Computed values

According to PBE+D3(BJ), Se (space group C2/m) (at 1 GPa) has a volume of 21.6 Å³ per atom. When Se (P21/c) at ambient pressure is measured, the volume is 30.13 Å³/atom (diffraction). At the PBE level, a 2D sheet of gallium monosulfide shows a computed band gap of 2.39 eV. According to MACE-MPA-0 (machine-learned potential), hexagonal YAg3Si2 (space group P6/mmm) (remark: without LO-TO splitting) has a top optical phonon of 247 cm⁻¹. At the LDA level, tetragonal Re2B (space group I4/mcm) shows a computed band gap of 0.00 eV. Measurements on Re2B (hexagonal) find a band gap of 0 eV (a metal, no gap). At the PBEsol level, CoAu2Cu (space group C2/m) (at 6 GPa) shows a lattice constant a of 8.567 Å, a lattice constant b of 2.715 Å, a lattice constant c of 4.841 Å, a density of 15.47 g/cm³, a mean distance to the nearest neighbour of 2.631 Å and a shortest distance from Co to its first shell of neighbours of 2.634 Å. At the PBEsol level, tetragonal GeWO5 (space group I4mm) shows a lowest optical phonon at the zone centre (negative if imaginary) of -183.2 cm⁻¹. At the PBEsol level, tetragonal NbTi3Al4 (space group P4/mmm) shows a volume of 15.9 Å³ per atom. At the PBEsol level, hexagonal indium(III) nitride (space group P-6m2) (initialized in the WC-type phase) (remark: doubtful: it includes the strain energy of another functional's geometry) shows an energy relative to the wurtzite structure of 537.0 meV/atom.